Simulation summary

HfGeSi2O8 (space group P21) by GGA-PBEsol -> theoretical E_gap 4.71 eV
MgGeBr₆ (space group R3), sheet, thickness of 2 layers by PBEsol+D3(BJ) -> theoretical E_gap 1.41 eV
MoSSe (space group P3m1), sheet, thickness of 2 layers by HSE -> theoretical E_gap 1.78 eV; vs measured: MoSSe (P3m1): optical gap 1.68 eV (film, 1 layer, photoluminescence)
gallium(III) antimonide (GaSb) by LAK -> theoretical E_gap 0.72 eV; vs measured: band gap 0.75 eV (zincblende, 300 K)